{"formula": "orthorhombic CaTh₂As₃", "sg": "No. 71", "xc": "r²SCAN", "volume [Å³ per atom]": 27}
{"formula": "hexagonal Cs₂Li(OH)₃", "sg": "No. 189", "xc": "r²SCAN", "volume [Å³ per atom]": 17}
{"formula": "tetragonal GaAsO₄", "sg": "No. 121", "xc": "r²SCAN", "volume [Å³ per atom]": 13, "expt.": "GaAsO4 (P3121): volume 13.63 Å³/atom (293 K, diffraction)"}
{"formula": "Ru4Al2SiB2", "sg": "P4/mmm", "xc": "r²SCAN", "volume [Å³ per atom]": 11}